First-principles data

When Ba2HfZrO6 (P4/mmm) (on the lattice of Sr2HfZrO6) is calculated with HSE06@PBE, the theoretical smallest direct gap is 5.419 eV.
When quartz (SiO<sub>2</sub>) (P3<sub>2</sub>21, #154) is calculated with RPBE, the theoretical smallest direct gap is 5.917 eV. Experimentally, SiO2 (P42/mnm) has an optical gap of 8.75 eV (single crystal, 290 K, optical absorption threshold).
We ran PBE on SrMgCl<sub>4</sub> (P4/mmm, #123) and found that its theoretical smallest direct gap is 3.245 eV.
We ran PBE on RbNaH<sub>2</sub>O<sub>2</sub> (Pm, #6) (+2% biaxial strain parallel to (001)) and found that its theoretical smallest direct gap is 2.509 eV.
We ran PW91 on GeHf<sub>5</sub>N<sub>8</sub> (F-43m, #216) and found that its theoretical smallest direct gap is 0.724 eV.
We ran PBEsol on MgZn<sub>3</sub>S<sub>4</sub> (P3m1, #156) and found that its theoretical smallest direct gap is 2.218 eV. In the lab, Zn0.75Mg0.25S (alloy, P63mc) shows a band gap of 3.95 eV (film, 300 K, optical transmission).
When cubic BaZrO<sub>3</sub> (Pm-3m, #221) (shear strain of +2.25% between the [001] and [110] directions) is calculated with GW (G₀W₀@PBE), the theoretical smallest direct gap is 4.722 eV. As measured, unstrained BaZrO3 (cubic perovskite, Pm-3m) has a smallest direct gap of 5.3 eV (Γ-Γ).
When ZnO (P6<sub>3</sub>/mmc, #194) is calculated with HSE06@PBE, the theoretical smallest direct gap is 2.393 eV. Measurements on ZnO (P63mc) find a band gap of 3.3 eV (298 K).
We ran HSEsol on rutile SnO2 (P42/mnm) (+2% biaxial strain in the (110) plane) and found that its theoretical smallest direct gap is 2.332 eV. Experimentally, unstrained SnO2 (rutile, P42/mnm) has a band gap of 3.59 eV (direct forbidden).
We ran PBE on Zn<sub>4</sub>S<sub>3</sub>O (P3m1, #156) (-1% biaxial strain parallel to (0001)) and found that its theoretical smallest direct gap is 0.738 eV.
We ran LDA on MgHgZn<sub>4</sub>S<sub>6</sub> (R3m, #160) and found that its theoretical smallest direct gap is 0.964 eV.
We ran WC on wurtzite AlSb (P6<sub>3</sub>mc, #186) (+1% biaxial strain parallel to (11-20)) and found that its theoretical smallest direct gap is 0.992 eV. In experiments on unstrained AlSb (F-43m), the smallest direct gap is 2.22 eV (300 K, optical).